DFT results

## AuRbTe (P63/mmc), barium atom occupying a rubidium lattice site (Ba_{Rb}), 1 in 8
rSCAN results
remark: doubtful: it includes the strain energy of another functional's geometry
substitution energy: -0.83 eV

## Ag2MgZn(110) surface (Fm-3m), 9.0 Å film
MACE-MPA-0 (machine-learned potential) results
surface energy: 0.78 J/m2

## keatite (silicon(IV) oxide)
DFT-PBEsol results
lattice constant a: 7.534 Å
lattice constant c: 9.017 Å
experimental value: a = 7.446, c = 8.584 Å (293 K, diffraction)

## Ir5Ru4(100) surface (I4/mmm), 8.1 Å film
DFT-HSE06 results
work function: 4.48 eV

## FrGaP (Immm), neutral francium vacancy (V_{Fr}), 30-atom cell, from the pure elements
BEEF-vdW results
remark: doubtful: it includes the strain energy of another functional's geometry
formation energy: 1.25 eV

## In6HgTe4 (P-1)
DFT-PBEsol results
formation energy: -0.16 eV/atom

## Hg4SrZn3O8 (R-3m)
r2SCAN+D3(BJ) results
volume: 14.7 Å³/atom

## Ba4FN2 (R-3m)
DFT-r2SCAN results
lattice constant a: 3.990 Å
lattice constant c: 43.02 Å

## NdPd3S4 (Pm-3n), neutral neodymium vacancy (V_{Nd}), 32-atom cell, from the pure elements
DFT-PBEsol results
formation energy: 5.93 eV

## Tl2Cu2GeTe4 (Fmm2), neutral Ge-on-Tl antisite, 36-atom cell
DFT-HSE06 results
remark: doubtful
computed widest gap near the Fermi level: 0.573 eV
computed gap between filled and empty levels: 0.000 eV

## CdSe2TeZn2(11-20) surface (P3m1), 6.3 Å film
DFT-r2SCAN results
ionization potential: 5.79 eV

## rock salt scandium monoselenide (Fm-3m), lutetium atom occupying a scandium lattice site (Lu_{Sc}), 1 in 16
DFT-HSE06 results
density of states within about 0.4 eV of the Fermi level: 0.496 states/eV per atom

## AlCuNiZn(110) surface (F-43m), 6.1 Å film
DFT (LDA) results
remark: doubtful: it includes the strain energy of another functional's geometry
surface energy: 2.00 J/m2

## GaGeN2Ti4(11-20) surface (P-6m2), 7.5 Å film
DFT-PBEsol results
density of states within about 0.2 eV of the Fermi level: 0.590 states/eV per atom

## Al11RuY (C2/m), lutetium atom occupying an yttrium lattice site (Lu_{Y}), 1 in 4
HISS results
density of states within about 0.4 eV of the Fermi level: 0.328 states/eV per atom

## MoTa (I4/mmm)
WC results
density of states within about 0.2 eV of the Fermi level: 0.589 states/eV per atom

## Co3Pd (I4/mmm)
r2SCAN+rVV10 results
volume: 11.9 Å³/atom

## Ni4Si2Zr3 (P31m), neutral zirconium vacancy (V_{Zr}), 27-atom cell
DFT-HSE06 results
density of states within about 0.4 eV of the Fermi level: 0.528 states/eV per atom

## scheelite scandium orthovanadate(001) surface, 10.6 Å film
DFT (LDA) results
electron affinity: 5.63 eV

## NiAs-type baria(11-20) surface, 15.0 Å film
DFT-r2SCAN results
electron affinity: 0.60 eV
experimental value: BaO (Fm-3m): electron affinity 1 eV

## Sc3In2Ga2N7 (R3m)
DFT-HSE06 results
formation energy: -0.79 eV/atom

## Ga4IrLa2Pt3 (C222), silicon atom occupying a gallium lattice site (Si_{Ga}) (site 3 of 3), 1 in 12
DFT-PBEsol results
density of states within about 0.4 eV of the Fermi level: 0.556 states/eV per atom

## cesium sodium iron chloride double perovskite(110) surface, 7.3 Å film
HISS results
ionization potential: 8.11 eV

## orthorhombic copper metagermanate (Pmma), phosphorus atom occupying a germanium lattice site (P_{Ge}), 1 in 6
rVV10 results
remark: not the ground state
substitution energy: -1.59 eV

## strontium polonide(001) surface (Fm-3m), 13.5 Å film
DFT-HSE06 results
ionization potential: 4.82 eV

## HfPtRuSi2(100) surface (I-4m2), 3.9 Å film
DFT-r2SCAN results
mean distance to the nearest neighbour: 2.351 Å
distance between the film's outermost nuclei: 3.346 Å
shortest distance between two atoms: 2.305 Å

## Ag2Cr2SnS6 (C2/m), (010) surface, 10.7 Å film
DFT-r2SCAN results
electron affinity: 4.65 eV

## MnNa2O6Te (R3), chromium atom occupying a manganese lattice site (Cr_{Mn}), 1 in 4
r2SCAN+rVV10 results
remark: doubtful: the run may have ended in a false, metastable or unconverged electronic or spin state
computed widest gap near the Fermi level: 1.350 eV
computed gap between filled and empty levels: 0.000 eV

## Au3Cr (I4/mmm), neutral gold vacancy (V_{Au}) (site 2 of 2), 32-atom cell
DFT-r2SCAN results
density of states within about 0.4 eV of the Fermi level: 0.285 states/eV per atom
net spin moment of the cell: 0.000 μB
largest spin moment on one atom: 3.936 μB

## zinc monoxide, hydrogen atom occupying an oxygen lattice site (H_{O}), 1 in 24
DFT (LDA) results
remark: doubtful: it includes the strain energy of another functional's geometry
substitution energy: 4.60 eV

## Br10HfI2Ti3 (Cm)
rVV10 results
magnetic moment: 0.10 μB/atom

## AlIn4P5 (I-4m2)
DFT-HSE06 results
formation energy: -0.39 eV/atom